Calculated properties

DFT-r2SCAN gives Ba-site Lu (Lu_Ba) in Ba₂Nb₅O₉ in P4/mmm (1-in-4 replacement) a DOS near EF (about ±0.4 eV) of 0.236 states/eV per atom.

DFT-r2SCAN predicts that C-site S (S_C) (site 2 of 2) in C₃Hf₈N₂ in C2/m (1-in-6 replacement) has a DOS near EF (about ±0.4 eV) of 0.426 states/eV per atom.

rVV10 predicts that Ta-site Pb (Pb_Ta) in 1T-tantalum disulfide (5.56% Pb doping) (remark: doubtful: the cells may differ in a second way, such as a distortion that only some of them made, so their differences needn't come from the stated change) has a DOS near EF (about ±0.4 eV) of 0.396 states/eV per atom.

PBEsol+DMFT gives a neutral Zr vacancy (V_Zr) in N₆Nb₅Zr in R32 (periodic cell with 48 atoms) a largest paramagnetic-state d-shell local moment at long times of 0.098 μ_B and an instantaneous d-shell moment (maximum over sites) of 1.576 μ_B.

r²SCAN+rVV10 gives Ru-site Mn (Mn_Ru) (14-fold site) in Al₄NiPtRu₂ in P4mm (1-in-8 replacement) a substitution energy of 0.54 eV.

revTPSS predicts that P substituting for Se (site 4 of 8) in a sheet of Hf3Zr2S2Se8 (12.5% P) has a work function Φ of 5.97 eV.

DFT (LDA) gives Co substituting for Cu (site 2 of 2) in Cu3SiTe4 in I-42m (1 in 12) a DOS near EF (about ±0.4 eV) of 0.460 states/eV per atom, a spin polarisation of the electronic states near the Fermi level of -6.88 %, a total magnetization of the cell of 2.282 μ_B and a highest spin magnetic moment among all atomic sites of 1.755 μ_B.

DFT-r2SCAN predicts that a (100)-oriented surface of CuGa₃La in I4mm (4.2 Å thick) has a computed bandgap energy of 0.00 eV. In the lab, bulk CuGa3La (I4mm) shows a band gap of 0 eV (a metal, no gap).